{"compound": "GaAl2N3", "space_group": "No. 8", "method": "r2SCAN+D3(BJ)", "theoretical width of the largest electronic gap close to EF [eV]": 3.659, "theoretical gap between the highest occupied and lowest unoccupied levels [eV]": 3.659, "experimental value": "GaAl2N3 (alloy, P63mc): band gap 4.87 eV (film, optical transmittance and reflectance)"}
{"compound": "C1b MnPtSb", "system": "Pt_Sb^0 center, supercell of 24 atoms", "method": "DFT (r2SCAN)", "electronic density of states near the Fermi level (within about 0.4 eV) [states/eV per atom]": 0.338, "spin polarization around the Fermi energy [%]": 16.08, "total spin moment per cell [μB]": 33.27, "largest on-site spin moment [μB]": 4.135}